Cd$_{6}$SSe$_{5}$ [R3], Au replacing Cd (site 3 of 4), 1 of 12 replaced by AM05 → calculated largest E$_{g}$ near the Fermi energy 0.200 eV, calculated HOMO-LUMO gap 0.000 eV
PbGe [F-43m] by LDA → average DOS within approximately ±0.4 eV of the Fermi level 0.109 states/eV per atom
Sn$_{3}$GeS$_{4}$Se$_{4}$ [P3m1], 2D slab, 1 layer thick by PBE+D3(BJ) → hole effective mass (harmonic mean over directions) 0.358 m_0
(10$\bar{1}$0)-oriented wurtzite GaN surface [P6$_{3}$mc], film thickness 5.6 Å by HSE06@PBE → conduction band minimum below the vacuum level 3.64 eV [lab value: electron affinity = 4.06 eV ((10-10) face, scanning tunnelling spectroscopy in vacuum)]
(110)-oriented AlN surface [F$\bar{4}$3m], film thickness 6.2 Å by LDA → calculated E$_{g}$^dir 2.919 eV [lab value: AlN (F-43m): smallest direct gap = 5.93 eV (film, spectroscopic ellipsometry)]
(100)-oriented FeCoB$_{2}$ surface [Pmn2$_{1}$], film thickness 6.0 Å by MACE-MPA-0 (machine-learned potential) → surface energy σ 2.69 J m-2
Al3In3WO12 [R3] by r2SCAN → hole effective mass (harmonic mean over directions) 6.022 m_0
Al$_{8}$SbAs$_{5}$Bi$_{2}$ [I$\bar{4}$2m] by PBE → ΔH$_{mix}$ relative to Al$_{4}$Sb$_{3}$Bi (P$\bar{4}$m2) and Al$_{4}$As$_{3}$Bi (P$\bar{4}$m2) 10.17 meV/atom
AgAl [R-3m], (11-20) surface, 8.9 Å film by PBE → surface energy σ 0.84 J m-2
Hf2TaC3 [P-3m1], (10-10) surface, 8.3 Å film by SevenNet-l3i5 (machine-learned potential) → surface energy σ 3.42 J m-2
(10$\bar{1}$0)-oriented wurtzite GeC surface [P6$_{3}$mc], 11.2 Å thick hydrogen-passivated film by PBEsol → nucleus-to-nucleus film thickness excluding hydrogen atoms 9.295 Å, closest contact distance among atoms other than hydrogen 1.968 Å
(10$\bar{1}$0)-oriented W$_{2}$MoN$_{3}$ surface [P$\bar{6}$2m], film thickness 4.3 Å by r2SCAN → work function 4.53 eV